Formula; Symmetry; Case; Functional; Remark; Result; observed
Fe4IrAl5; P4/mmm, #123; ε_biax = -0.8% in the (001) plane; MGGAC; -; "N(E) within ~0.2 eV of EF 0.837 states/eV per atom; spin polarisation of the electronic states near the Fermi level -60.37 %; maximum local spin moment 2.218 μB"; -
Ga6P3AsSb2; P3m1, #156; -; GGA-PBEsol; without LO-TO splitting; ω_max(Γ) 358 cm^-1; -
Nb4Zn; Fmmm, #69; -; GGA-PBEsol; -; V/N 16.8 A^3/atom; -
NiRh2Ge3; P-3m1, #164; -; PET-OMat-S (machine-learned potential); -; bulk elastic modulus 131 GPa; -
LiYTi2O6; R3, #146; -; HSE06 hybrid DFT; -; conduction-band effective mass 2.69 m₀; -
Pb3ZnS4; P-43m, #215; at the lattice parameters of Pb3ZnSe4; HSE06 hybrid DFT; -; calculated electronic band gap 0.96 eV; -
C8H12O4; P-1, #2; at p = 4 GPa; r2SCAN+D3(BJ)-ATM; -; conduction-band effective mass 3.35 m₀; -
TaMo2Te6; P-6m2, #187; -; r2SCAN+rVV10; -; V/N 27.2 A^3/atom; -
LiGaSe2; I-42d; -; PET-MAD-S 1.6+D3(BJ) (machine-learned potential); -; lowest ω_opt(Γ) (< 0 if imaginary) 72.54 cm^-1; -
BaCaMnCoO5; I4/mmm; -1% uniaxial strain along [001]; optPBE-vdW; -; "N(E) within ~0.4 eV of EF 0.494 states/eV per atom; spin polarisation of the electronic states near the Fermi level -32.06 %; maximum local spin moment 3.023 μB"; -
ZrNi2Cu3; P6/mmm; -; SCAN; -; calculated electronic band gap 0.00 eV; -
Ti3Si; Fm-3m, #225; -; SevenNet-l3i5 (machine-learned potential); -; heat of formation -0.36 eV atom⁻¹; -
Pd5SnP; P4/mmm; -; r2SCAN meta-GGA; -; "N(E) within ~0.2 eV of EF 0.448 states/eV per atom; polycrystalline shear modulus in the Voigt-Reuss-Hill approximation 45.37 GPa; Young's modulus E in the Hill approximation 125.1 GPa; elastic stiffness c11 228.0 GPa; elastic stiffness c12 168.5 GPa; elastic stiffness c13 129.2 GPa"; -
vanadium monotelluride; Cmcm, #63; -; PBE0-1/3; -; net spin moment 0.00 μB per atom; -
LaFCl2; R3m, #160; at p = 2 GPa; vdW-DF; -; calculated electronic band gap 3.90 eV; -
Sc4AuAg2Cd; R-3m, #166; [0001] axis strained uniaxially by +3%; r2SCAN meta-GGA; -; "N(E) within ~0.2 eV of EF 0.735 states/eV per atom; energy relative to the unstrained structure 7.310 meV/atom; applied uniaxial stress (σ > 0 for tension) 3.650 GPa"; -
Au2CuBi; P4/mmm, #123; -; GGA-PBEsol; -; "N(E) within ~0.2 eV of EF 0.295 states/eV per atom; average Fermi velocity 8.480 10⁵ m/s"; -
NbW7; P4/mmm, #123; [110] axis strained uniaxially by +3.6%; GGA-PBEsol; -; "N(E) within ~0.2 eV of EF 0.393 states/eV per atom; energy relative to the unstrained structure 25.20 meV/atom; applied uniaxial stress (σ > 0 for tension) 13.66 GPa"; -
MgHg4Zn3S8; P3m1; -; HSE06 hybrid DFT; -; V/N 23.3 A^3/atom; -
C6H8N10O10; P-1; -0.5% biaxial strain in the (001) plane; HSE06+D3; -; V/N 10.1 A^3/atom; unstrained C6H8N10O10 (P-1): volume 10.11 Å³/atom (173 K, diffraction)
USb; Fm-3m; -; optB86b-vdW; -; V/N 28.9 A^3/atom; volume 29.85 Å³/atom (diffraction)
NaBaZnSb; F-43m, #216; -; DFT-LDA; -; conduction-band effective mass 0.18 m₀; -
Pt3Cu4; R3m, #160; ε_biax = -1% in the (0001) plane; PET-OMat-S (machine-learned potential); -; V/N 13.5 A^3/atom; -
CrPt5; Pm, #6; [010] axis strained uniaxially by +2.4%; GGA-PBEsol; -; "N(E) within ~0.4 eV of EF 1.236 states/eV per atom; maximum local spin moment 2.529 μB; energy relative to the unstrained structure 7.152 meV/atom; applied uniaxial stress (σ > 0 for tension) 6.400 GPa"; -
ordered Ba1.5Sr0.5GeO3; P-3m1, #164; ε_biax = -1% in the (10-10) plane; rSCAN; doubtful; conduction-band effective mass 0.97 m₀; -
La2PdMgSb2O2; P-4m2; -; MACE-MPA-0 (machine-learned potential); -; lowest ω_opt(Γ) (< 0 if imaginary) 61.47 cm^-1; -
Zr2SnB; R-3m, #166; -; HISS; doubtful; average Fermi velocity 7.335 10⁵ m/s; -
CoPt3Al12; P4/mmm, #123; -; WC; -; N(E) within ~0.4 eV of EF 0.403 states/eV per atom; -
VCr2CoRh4; I4/mmm, #139; -; SOGGA11; -; "N(E) within ~0.2 eV of EF 1.189 states/eV per atom; spin polarisation of the electronic states near the Fermi level 28.86 %; maximum local spin moment 1.003 μB"; -
rock-salt CsCl; Fm-3m; -; GGA-PBEsol; -; "Poisson's ratio νH in the Hill approximation 0.304; vL (polycrystal) 2.645 km/s; isotropic aggregate VS 1.404 km/s; ΘD (elastic) 135.4 K"; "CsCl (CsCl structure, Pm-3m): Debye temperature 174 K (0 K, calorimetric, low-temperature limit, low-temperature specific heat); CsCl (CsCl type, Pm-3m): longitudinal speed of sound 2.82 km/s (286 K, Hill average from single-crystal constants, ultrasonic pulse), transverse speed of sound 1.594 km/s (286 K, Hill average from single-crystal constants, ultrasonic pulse); CsCl (cubic, Pm-3m): Poisson's ratio 0.27 (polycrystal, 293 K)"
tetragonal CHN; -; at p = 4 GPa; PBE0; -; calculated electronic band gap 8.48 eV; -
HfTi2O6; C2/m, #12; -; mBEEF; -; harmonic mean of the directional hole effective masses 1.049 m₀; -